According to GGA-PBE, 15R-ZnS (started as R3m (form 2)) has a computed band-gap energy of 2.0 eV. As measured, ZnS (phase not stated) has a band gap of 3.66 eV (300 K).
According to GGA-PBE, MgSnZn2O4 (space group P3m1) (remark: doubtful) has an average ε∞ of 8.469 and a zero-frequency electronic refractive index (directional average) of 2.910.
At the PW91 level, intermetallic PbSnBi2 (space group No. 156) (+1.5% biaxial strain in the (0001) plane) (remark: doubtful) shows a mean Fermi speed of 5.404 10⁵ m/s.
According to PET-OMAD-S (machine-learned potential), intermetallic AgAl (space group No. 65) (at 2.5 GPa) has a volume of 16 A^3/atom. When AgAl (R-3m) at ambient pressure is measured, the volume is 17.18 Å³/atom (diffraction).
According to GGA-PBEsol, the gold bismuth sulfide AuBiS2 (space group No. 156) has a density of 7.496 g cm⁻³, a mean nearest-neighbour distance of 2.575 Å, a lattice constant c of 6.917 Å and an average first-shell bond length around the S site of 2.614 Å.
According to r²SCAN, Ti4Al2CN (space group No. 164) has a density of states within about 0.2 eV of the Fermi energy of 0.443 states/eV per atom.
According to PET-OMat-S (machine-learned potential), 4H-Cu (space group No. 194) (remark: without LO-TO splitting) has an ω_max(Γ) of 246 1/cm.
At the GGA-PBE level, intermetallic MnFe4Pd2Ni3 (space group No. 99) (+2.25% uniaxial strain along [100]) shows a density of states within about 0.2 eV of the Fermi energy of 0.833 states/eV per atom, a spin polarization near EF of -59.93 %, a maximum site-projected spin moment of 3.551 μ_B, a strain energy of 3.756 meV per atom and a uniaxial stress σ (positive in tension) of 3.982 GPa.
According to PBE+U, the gadolinium hafnium antimonide Gd4HfSb9 (space group No. 85) has an E_f of -0.6 eV atom⁻¹.
According to MACE-MPA-0 (machine-learned potential), Sc3GaO6 (space group R32) (R32 order with 38% unlike pairs) has a volume of 11 A^3/atom.
At the GGA-PBEsol level, the silver rhodium mercury silicide Ag4Rh2HgSi (space group No. 160) (on the lattice of Li4Rh2HgSi) shows a computed band-gap energy of 0.0 eV.
At the PET-MAD-S 1.6 (machine-learned potential) level, Al2NP (space group Pmc21) shows a volume of 15 A^3/atom.